crystal	space group	case	theory	remark	net magnetization [μ_B/atom]	measured
SmLiS2	R-3m	-	HSE06	-	1.25	-
VZrSe4	C2/m	-	r2SCAN+rVV10	-	0.19	-
Eu2O2Se	P-3m1	uniaxial [11-20] strain of -3%, laterally clamped	HSE06	-	2.40	-
Co2NiZnN	P4/mmm	-	r²SCAN	-	0.62	-
Cr2YGeSi	I4mm	-	r²SCAN	not the ground state	1.24	-
InRuBa2O6	Fm-3m	+0.5% biaxial strain parallel to (111)	r²SCAN	not the ground state	0.30	-
Fe5SiAs	P4/mmm	-3% biaxial strain parallel to (001)	HSE06	-	1.95	-
dimanganese arsenide (Mn2As)	P4/nmm	-	LDA	-	1.77	-
Pt8Ru3Fe	C2/m	-	GGA-PBEsol	not the ground state; doubtful	0.34	-
MoFe5	C2/m	-	vdW-DF-cx	-	1.69	-
V3Ti2CN4	P-6m2	fixed Ti2Nb3CN4 cell	PBEsol+SOC	-	0.12	-
cubic FeBaO3	Pm-3m	+2.4% biaxial strain parallel to (111)	r²SCAN	-	0.80	unstrained FeBaO3 (cubic perovskite, Pm-3m): saturation moment per atom 0.7 μB (powder, in a saturating field, magnetisation)
MnScAgCl6	P312	fixed KScMnCl6 cell	HSE06	-	0.56	-
SnMnTl2S4	I-42m	-	r²SCAN	-	0.00	-
chromium sesquiselenide (Cr2Se3)	R-3c	-	TASK	-	1.20	-
GaFe3Si2	P6/mmm	+0.8% biaxial strain parallel to (0001)	LDA	-	0.00	-
ScTi	P-3m1	2 + 2 superlattice	r²SCAN	doubtful	0.33	-
Au3Fe	I4/mmm	-	GGA-PBEsol	-	0.78	Au3Fe (alloy, Fm-3m): saturation moment per atom 0.725 μB
Mn2AuLa	R3m	-	BLYP	not the ground state	1.82	-
Pd6FeCoAg4	I4/mmm	-	GAM	not the ground state	0.53	-
Mn2SrSb2	P-3m1	+2% equibiaxial strain in (0001), other strain components zero	r²SCAN	not the ground state; doubtful: it relaxed to a cell whose proportions differ from the given one's by over 8%	1.99	-
Ga2Fe2S5	P-3m1	-	v2-sregTM	not the ground state	0.87	-
caesium hexafluorocobaltate(IV) (Cs2CoF6)	Fm-3m	-	HSE06	doubtful: the run may have ended in a false, metastable or unconverged electronic or spin state	0.56	-
Ru2MnSb	Fm-3m	-	TM	-	1.01	-